Compound, Space group, Case, Theory, Result, experimental value
Cd2Hg5Te7, R3m, -, DFT (PBEsol), formation energy -0.2 eV/atom, -
ordered Cd0.5Hg0.5S, Cm, -, HSE06@PBE, calculated band gap 1.3 eV, -
orthorhombic LaO3Sc, Pnma, "(001) facet, 8.6 Å film", DFT (PBE), mean distance to the nearest neighbour 2.129 Å; distance between the film's outermost nuclei 7.402 Å; shortest distance between two atoms 2.003 Å, -
zinc-blende HfC, F-43m, "(110) surface, 7.1 Å film", DFT (PBE), mean distance to the nearest neighbour 2.110 Å; distance between the film's outermost nuclei 5.209 Å; shortest distance between two atoms 2.097 Å, -
O3PbSe, P2_1/m, "(001) facet, 19.2 Å film", HSE06@PBE, electron affinity 2.4 eV, -
epsilon-Cu3Sn, Pmmn, -, PET-OMAD-S (machine-learned potential), volume 14 Å³/atom, volume = 14.05 Å³/atom (diffraction)
TiVO4, P21/m, -, revTPSS, calculated band gap 0.4 eV, -
CN2Zr3, I4/mmm, "(001) facet, 6.9 Å film", DFT (PBE), work function 2.3 eV, -
KHg2, Imma, "(110) surface, 4.3 Å film", DFT-LDA, work function 3.0 eV, -
GaPd2Sb, Pmn2_1, "(100) facet, 5.6 Å film", DFT (PBEsol), density of states within about 0.2 eV of the Fermi level 0.543 states/eV per atom, -
cubic CZr, -, "(001) facet, 9.4 Å film", DFT (PBE), mean distance to the nearest neighbour 2.303 Å; distance between the film's outermost nuclei 7.041 Å; shortest distance between two atoms 2.255 Å, -
BiSb3Te6, Cm, "neutral O interstitial, 30-atom cell", HSE06 hybrid DFT, calculated widest gap near the Fermi level 0.385 eV; calculated gap between filled and empty levels 0.385 eV, "undoped BiSb3Te6 (alloy, R-3m): band gap = 0.17 eV (FTIR absorption edge)"